First-principles data

NiPdBaAs2 (I-4m2, tetragonal), (110)-plane biaxial strain: -1%
functional: vdW-DF
volume: 22.8 Å³ per atom

Ti2SrBaO6 (Fm-3m, cubic)
functional: PBEsol
volume: 12.3 Å³ per atom

PrBa2SbO6 (Fm-3m, cubic)
functional: r²SCAN
spin polarisation in the vicinity of the Fermi level: 100 %
highest spin magnetic moment among all atomic sites: 1.798 μ_B

Mo3TaCN (Cm, monoclinic)
functional: PET-OMat-S (machine-learned potential)
G_Hill: 80.03 GPa
VRH Young's modulus: 217.2 GPa
VRH Poisson's ratio: 0.357
polycrystalline P-wave velocity: 5.766 km s⁻¹
transverse acoustic velocity v_T in polycrystalline form: 2.718 km s⁻¹
θ_D from elastic constants: 390.9 K

Na5F3Cl2 (R-3m), at 3 GPa
functional: PBEsol
electron effective mass m*: 0.51 m0

A15 V3Si (Pm-3n, cubic), (001)-plane biaxial strain: +2%
functional: PET-OMat-S (machine-learned potential)
strain energy E_s: 6.940 meV atom⁻¹
average in-plane stress (σ_xx + σ_yy)/2 (tensile > 0): 4.314 GPa

InScO3 (R-3c)
functional: PBE
enthalpy of formation: -2.40 eV/atom

Mo5Nb (Cmmm, orthorhombic), (001)-plane biaxial strain: +2%
functional: PBEsol
volume: 16.0 Å³ per atom

HgCdSTe (P4/mmm, tetragonal)
functional: PBEsol
N(E) within ~0.2 eV of E_F: 0.306 states/eV per atom
avg. Fermi velocity v_F: 7.233 10⁵ m/s

AgHf2 (I4/mmm, tetragonal)
functional: PBEsol
enthalpy of formation: -0.14 eV/atom

SnRuSr2O6 (I4/m, tetragonal), (001)-plane biaxial strain: +0.8%
functional: PBEsol
lattice parameter along the a axis: 5.631 angstrom
c: 8.072 angstrom
density ρ: 6.370 g cm⁻³
average nearest-neighbour interatomic distance: 2.112 angstrom
minimum first-shell coordination distance d_min of Sn: 2.063 angstrom
longest Sn bond length in the first coordination shell: 2.066 angstrom

CoTa2 (I4/mcm, tetragonal), (001)-plane biaxial strain: +1%
functional: SevenNet-l3i5 (machine-learned potential)
volume: 15.7 Å³ per atom
measured: unstrained CoTa2 (I4/mcm): volume = 15.49 Å³/atom (diffraction)

galena (PbS), initial structure: R3m
functional: r²SCAN
G_Hill: 33.52 GPa
VRH Young's modulus: 84.91 GPa
elastic stiffness c11: 146.3 GPa
elastic stiffness c12: 17.77 GPa
elastic stiffness c44: 21.00 GPa
measured: shear modulus = 31.9 GPa (galena, single crystal, 298 K), Young's modulus = 71.5 GPa (galena), C11 = 127 GPa (rock salt, 300 K), C12 = 29.8 GPa (galena, single crystal, 298 K), C44 = 23 GPa (300 K)

CaC2-type BaO2
functional: GW (G0W0@PBEsol)
calculated E_g: 3.99 eV

Hg3Ca2Ge (R-3m, rhombohedral), +2% uniaxial deformation along [11-20]
functional: PBE
lattice parameter along the a axis: 5.875 angstrom
c: 15.08 angstrom
density ρ: 8.220 g cm⁻³
average nearest-neighbour interatomic distance: 3.105 angstrom
minimum first-shell coordination distance d_min of Ge: 3.036 angstrom
longest Ge bond length in the first coordination shell: 3.041 angstrom

rutile HfO2 (P42/mnm), +3% biaxial strain in the (001) plane
functional: PBEsol
calculated E_g: 3.65 eV
measured: unstrained HfO2 (monoclinic, P21/c): band gap = 5.8 eV